At the r2SCAN level, Zr2PdN [P63/mmc] shows an electrical resistivity at 300 K of 94.9 μΩ cm. According to LDA, CaZnGe [P4/nmm] (remark: doubtful: it includes the strain energy of another functional's geometry) has an enthalpy of formation of -0.54 eV atom⁻¹. According to r2SCAN+SOC, Pt₅In intermetallic [P6̄2m, hexagonal] ((0001) plane strained biaxially by +0.8%) has a computed Eg of 0.00 eV. At the PBEsol level, ZrTiAg₂Cu₂In₂ [P4̄m2, tetragonal] (at the lattice parameters of ZrTiPd₂Cu₂In₂) shows an electrical resistivity at 300 K of 21.4 μΩ cm. At the EAM (force field) level, Zr₂PdAl₃ intermetallic [R3̄m, rhombohedral] (+3% uniaxial deformation along [11̄00]) (remark: doubtful: it relaxed to a cell whose proportions differ from the given one's by over 8%) shows a strain energy Es of 4.380 meV atom⁻¹ and a uniaxial stress σ (positive in tension) of 2.485 GPa. At the HSE06 level, Sc₃Zr intermetallic [Pm3̄m, cubic] shows a density of states within about 0.2 eV of the Fermi energy of 1.253 states/eV per atom. At the PET-MAD-S 1.6 (machine-learned potential) level, AlB2-type scandium diboride [P6/mmm, hexagonal] shows a mean atomic volume of 10.0 Å3/atom. Measurements on ScB2 (P6/mmm) find a volume of 10.08 Å³/atom (diffraction). At the HSE06 level, Ru₂Ni₂GeSi [P4mm, tetragonal] shows a density of states within about 0.2 eV of the Fermi energy of 0.174 states/eV per atom, a spin polarization near the Fermi level of -50.91 % and a largest atomic spin magnetic moment of 1.327 μ_B. At the r2SCAN level, Na₂LiAs₉ (sodium lithium arsenide) [C2/m, monoclinic] shows a lowest ω_opt(Γ) (< 0 if imaginary) of -76.15 cm-1. At the SevenNet-l3i5 (machine-learned potential) level, Be5Ti [P6/mmm] shows an enthalpy of formation of -0.24 eV atom⁻¹. According to PBEsol, Al₂BP₂As [P3m1, trigonal] has an enthalpy of formation of -0.27 eV atom⁻¹. According to HSE06+D3(BJ), Nb₃Te₂ (niobium telluride) [I4/mmm, tetragonal] ((001) biaxial strain, ε∥ = +2%, ε⊥ = 0) (remark: without LO-TO splitting) has a top zone-centre optical mode of 289 cm-1.